First-principles data

[HSE] BaPtZnGa2 (space group I-4m2): E_f = -0.58 eV per atom
[HSE] monoclinic Ca4PBr5 (space group C2/m): computed direct band gap = 3.023 eV, directionally averaged hole effective mass (harmonic mean) = 0.866 mₑ, Voigt–Reuss–Hill shear modulus = 12.88 GPa, Hill-averaged Young's modulus = 32.01 GPa, isotropic Poisson ratio (VRH) = 0.243, longitudinal sound velocity vl (polycrystalline) = 3.475 km s⁻¹
[SevenNet-l3i5 (machine-learned potential)] tetragonal BaLi2GeO4 (space group I-42m): E_f = -2.18 eV per atom
[GGA-PBEsol] wurtzite CdO (space group P63mc), +1.5% biaxial strain in the (10-10) plane: volume = 16.4 Å^3/atom [experiment: unstrained CdO (Fm-3m): volume 12.95 Å³/atom (diffraction)]
[r²SCAN] monoclinic Cu4PbBaO6 (space group C2/m): highest zone-center phonon frequency of the computed cell = 591.4 cm-1
[HSE] orthorhombic CuLaTe2 (space group Pmma): computed direct band gap = 1.002 eV
[r2SCAN+SOC] LuSc3S4F4 (space group I4mm): computed direct band gap = 1.143 eV
[PET-OMAD-S (machine-learned potential)] monoclinic Cd2SnRb2Te4 (space group C2/m): Voigt–Reuss–Hill shear modulus = 11.25 GPa, Hill-averaged Young's modulus = 28.43 GPa, isotropic Poisson ratio (VRH) = 0.263, longitudinal sound velocity vl (polycrystalline) = 2.551 km s⁻¹, shear sound speed (polycrystalline) = 1.446 km s⁻¹, θD^el = 146.2 K
[GGA-PBEsol] hexagonal GaAgSc (space group P-6m2): stiffness matrix element C13 = 57.00 GPa, stiffness matrix element C33 = 119.4 GPa, stiffness matrix element C44 = 45.73 GPa, isotropic Poisson ratio (VRH) = 0.274, longitudinal sound velocity vl (polycrystalline) = 4.887 km s⁻¹, shear sound speed (polycrystalline) = 2.728 km s⁻¹
[PET-OMat-S (machine-learned potential)] orthorhombic Sn3Si6C (space group Imm2), +2% biaxial strain in the (001) plane: volume = 22.7 Å^3/atom
[HSEsol] rhombohedral Pd3Se2 (space group R32): average DOS within approximately ±0.2 eV of the Fermi level = 0.276 states/eV per atom, Voigt–Reuss–Hill shear modulus = 37.67 GPa, Hill-averaged Young's modulus = 101.3 GPa, stiffness matrix element C11 = 166.8 GPa, stiffness matrix element C12 = 108.8 GPa, stiffness matrix element C13 = 65.52 GPa
[GGA-PBEsol] cubic Al7Ni (space group Fm-3m) (remark: without LO-TO splitting): highest phonon wavenumber at q = 0 (without LO–TO splitting) = 388 cm-1
[GGA-PBEsol] tetragonal Ga2Ta (space group P4/mmm): average DOS within approximately ±0.4 eV of the Fermi level = 0.522 states/eV per atom, unscreened plasma energy averaged over polarisation directions = 4.609 eV, ħω_p,ab = 3.262 eV, ωp ∥ c = 6.515 eV, bulk resistivity × MFP, directional mean = 13.33 10⁻¹⁶ Ω m², bulk resistivity × MFP, basal plane = 22.56 10⁻¹⁶ Ω m²
[r2SCAN+SOC] tetrataenite (FeNi), +3% uniaxial strain along [100]: average DOS within approximately ±0.2 eV of the Fermi level = 0.678 states/eV per atom, maximum local spin moment = 2.949 Bohr magnetons, maximum absolute site-resolved orbital moment m_orb = 0.048 Bohr magnetons [experiment: unstrained Fe0.5Ni0.5 (alloy, Fm-3m): ordered moment 2.6 μB (for Fe, neutron diffraction and magnetometry)]
[r²SCAN] orthorhombic Pt2CsFr3H4 (space group Amm2): ε∞ (isotropic average) = 4.717, zero-frequency electronic refractive index (directional average) = 2.172
[LDA] YCd2NbO6 (space group R3): volume = 12.7 Å^3/atom